DFT results

ordered Ga0.25Al0.75P (space group Amm2, no. 38) / DFT-HSE06 / computed energy gap: 2.29 eV
C6H8Br2N2Ni (space group P2/c) / M06-2X / computed energy gap: 7.22 eV
hafnium zirconium palladium antimonide Hf3Zr3PdSb2 (space group P-62m, no. 189), under biaxial strain of +1.5% in the (0001) plane / DFT-HSE06 / computed energy gap: 0.00 eV
silver indium fluoride Ag2InF5 (space group Cmcm, no. 63), ε_biax = +1% in the (010) plane, all other strains zero / DFT-PBEsol / computed energy gap: 0.89 eV
Ru-Co-Ni-Cu compound Ru3CoNiCu5 (space group P4mm, no. 99), pressurized to 8 GPa / DFT-r2SCAN / computed energy gap: 0.00 eV
LaNSi2Zn2 (space group P4/mmm, no. 123) / DFT-HSE06 / computed energy gap: 0.00 eV
Sr-Ni-Au-Al compound Sr2NiAuAl4 (space group Amm2, no. 38), under biaxial strain of -3% in the (001) plane / DFT-HSE06 / computed energy gap: 0.00 eV
C4F6 (space group R-3m, no. 166) / HISS / computed energy gap: 8.51 eV
Zr-Pb compound ZrPb2 (space group Fddd, no. 70) / WC / computed energy gap: 0.00 eV
Zn2Hf7O16 (space group R-3) / SOGGA / computed energy gap: 3.08 eV
rhombohedral AgBiSe2 (space group R-3m), at 1.5 GPa / WC (remark: doubtful: the gap is so narrow that the bands may be crossed or inverted) / computed energy gap: 0.10 eV [measured: AgBiSe2 (P-3m1) at ambient pressure: band gap = 0.6 eV (at an unstated temperature)]
ordered ScZr0.5Ti0.5Co2 (space group P4/mmm, no. 123) / DFT (LDA) / computed energy gap: 0.00 eV
As7B3Ga4 (space group R3, no. 146) / DFT-HSE06 / computed energy gap: 1.80 eV
Hf-In compound Hf5In3 (space group Cmmm, no. 65) / HISS / computed energy gap: 0.00 eV
Ir-Cu compound IrCu5 (space group P4/mmm, no. 123) / DFT (LDA) / computed energy gap: 0.00 eV
La-Ce-In compound LaCe2In2 (space group Imm2, no. 44), under uniaxial strain of +1.6% in the [100] direction / MS-PBEl / computed energy gap: 0.00 eV
Ti3Mo5 (space group P4/mmm), +2.4% biaxial strain in the (110) plane, other dimensions held / DFT-HSE06 / computed energy gap: 0.00 eV
As4CSi2 (space group Aea2, no. 41) / DFT-HSE06 / computed energy gap: 0.37 eV
magnesium mercury cadmium selenide MgHgCdSe3 (space group P3m1, no. 156), keeping the MgHgCdS3 lattice / PBE0@PBE / computed energy gap: 2.06 eV
PdSiTe (space group Pca21, no. 29), ε_biax = +3% in the (100) plane, all other strains zero / DFT-PBEsol / computed energy gap: 0.00 eV
NiAs-type aluminum arsenide, under uniaxial strain of +2% in the [0001] direction / LDA+SOC / computed energy gap: 0.00 eV [measured: unstrained AlAs (F-43m): band gap = 2.16 eV (approximate)]
cadmium calcium oxide Cd3CaO4 (space group Cmmm, no. 65), ε_biax = +1% in the (001) plane, all other strains zero / DFT-HSE06 / computed energy gap: 1.51 eV
rutile vanadium dioxide (space group P42/mnm, no. 136), under uniaxial strain of +1.5% in the [110] direction / DFT-r2SCAN / computed energy gap: 0.00 eV [measured: unstrained VO2 (monoclinic M1, P21/c): optical gap = 0.6 eV (insulating phase)]
yttrium nickel boride YNi2B2 (space group Fddd, no. 70), under uniaxial strain of -1% in the [001] direction / r2SCAN+SOC / computed energy gap: 0.00 eV